- wurtz-kesterite Ag₂ZnSiS₄: HSE06 calculated direct gap Eg^dir 3.05 eV, density 4.29 g/cm³, energy relative to competing phases -20 meV atom⁻¹; vs observed: band gap 3.28 eV (monoclinic, direct), density 4.366 g/cm³ (monoclinic, calculated from X-ray cell)
- indium(I) bromide (Cmcm): HSE06 calculated direct gap Eg^dir 1.70 eV; vs observed: smallest direct gap 2.33 eV (2 K, polarised reflection)
- HgAu₂I₄ (C222): HSE06 calculated direct gap Eg^dir 1.62 eV
- lithium tetrafluoroaluminate (Cccm): PBE0 calculated direct gap Eg^dir 10.58 eV, density 2.54 g/cm³
- cesium lead chloride (R3̄c): HSE06 calculated direct gap Eg^dir 2.92 eV
- Hg3SnF6 (P-1): HSE06 calculated direct gap Eg^dir 2.85 eV
- UOI₄ (I4/m): HSE06 calculated direct gap Eg^dir 1.54 eV
- AgInSiSe4 (I-4): HSE06 calculated direct gap Eg^dir 2.46 eV
- Pb2MgTeO6 (Fm-3m): HSE06 calculated direct gap Eg^dir 4.22 eV, density 8.67 g/cm³, energy relative to competing phases 25 meV atom⁻¹
- antimony trifluoride (C2/m): r2SCAN+rVV10 calculated direct gap Eg^dir 4.74 eV
- scandium pyrogermanate (C2/c): HSE06 calculated direct gap Eg^dir 5.71 eV
- Li₂Al₃O₄N (Cmc2₁): HSE06 calculated direct gap Eg^dir 5.61 eV